Compound  Symmetry  Case  Functional  Remark  Result  experimental value
HfZrCu2Si4  P4mm  -  DFT (PBE)  -  V/N 15.4 A^3/atom  -
Al2Ga2As3Sb  R3m  -  PET-MAD-S 1.6 (machine-learned potential)  -  V/N 24.3 A^3/atom  -
Ga3InAs4  Amm2  -  vdW-DF-C09  -  calculated bandgap 0.00 eV  In0.25Ga0.75As (alloy, F-43m): band gap 1.18 eV (film, strained on GaAs, optical measurement)
Sn2Ni3Cu2 (001) surface  C2/m  film 4.8 angstroms in thickness  DFT (PBE)  -  mean NN distance 2.424 Å; slab thickness between the outermost nuclei 3.074 Å; shortest nearest-neighbor distance 2.358 Å  -
WZrC  P3m1  neutral Vac_{Zr}, supercell size: 27 atoms  DFT (PBEsol)  -  N(E) within ~0.4 eV of EF 0.552 states/eV per atom  -
GeSi3O8  Cmmm  N substituting for O (site 3 of 3), 12.5% N  HSE06@PBE  -  calculated HOMO-LUMO gap 2.791 eV; net spin magnetisation per cell 1 μB; largest single-site spin moment (m_max) 0.299 μB  -
Zn6S3SeTe2  Pmm2  neutral H interstitial, 24-atom cell  hybrid DFT (HSE06)  -  calculated maximum gap around the Fermi energy 1.071 eV; calculated HOMO-LUMO gap 0.000 eV  -
ZnCdSe2 (11-20) surface  P3m1  film 6.1 angstroms in thickness  HSE06@PBE  -  calculated bandgap 2.93 eV  bulk ZnCdSe2 (alloy, F-43m): band gap 2.1 eV (experimental value quoted from Adachi's 2009 compilation)
MoNbN2 (11-20) surface  P-6m2  film 4.3 angstroms in thickness  DFT (PBE)  -  work function Φ 3.80 eV  -
ZrHfO4 (110) surface  I4_1/a  film 5.4 angstroms in thickness  RPBE  -  electron affinity 2.11 eV  -
Al2Ga3NP4  Cm  neutral Ga_{i}, 30-atom cell, chemical potentials of the pure elements  WC  doubtful: it includes the strain energy of another functional's geometry  E_f 0.87 eV  -
MnO2  P4_2nm  -  mBJ  -  largest single-site spin moment (m_max) 2.522 μB  MnO2 (P42/mnm): ordered moment 2.34 μB (for Mn)
Cd2MgPAs (11-20) surface  P3m1  film 4.2 angstroms in thickness  HSE06@PBE  -  calculated bandgap 1.51 eV  -
CoTiSi (100) surface  Pnma  film 6.1 angstroms in thickness  SevenNet-l3i5 (machine-learned potential)  -  E_surf 2.25 J m-2  -
GaIn5Te2Se4  -  sheet  DFT (PBEsol)  -  electron effective mass 0.17 m0  -
Hf2ZrTiO8  C222  S substituting for O (next to 1 Hf, 1 Ti and 1 Zr), 1 in 32  hybrid DFT (HSE06)  -  calculated maximum gap around the Fermi energy 3.685 eV; calculated HOMO-LUMO gap 3.685 eV  -
InSc3N4 (100) surface  I4/mmm  film 11.3 angstroms in thickness  AM05  -  calculated bandgap 1.16 eV  -
MoWS2Se2  Cm  sheet, 2 monolayers  vdW-DF  -  calculated bandgap 1.24 eV  MoWS2Se2 (alloy, P63/mmc): optical gap 1.74 eV (nanostructure, UV-Vis absorbance)
BiFe2AlO6  R3  Pb substituting for Bi, 1 in 4  mBJ  -  net spin magnetisation per cell 3 μB; largest single-site spin moment (m_max) 4.037 μB  -
Mo2SeSTe2  -  sheet  DFT (PBE)  doubtful  hole effective mass (harmonic mean over directions) 2.290 m0  -
4H-SiC (10-10) surface  P6_3mc  8.0-Å-thick slab passivated with hydrogen  DFT (r2SCAN)  -  ionization energy 5.21 eV  -
rutile MoO2  P42/mnm  (001) surface, 4.0 Å film  DFT (PBEsol)  -  E_surf 1.77 J m-2  -
SnPb4Se5  R-3m  -  DFT (r2SCAN)  -  calculated bandgap 0.49 eV  -
B4N3P (010) surface  Cm  film 6.8 angstroms in thickness  DFT (PBEsol)  -  mean NN distance 1.564 Å; slab thickness between the outermost nuclei 6.476 Å; shortest nearest-neighbor distance 1.427 Å  -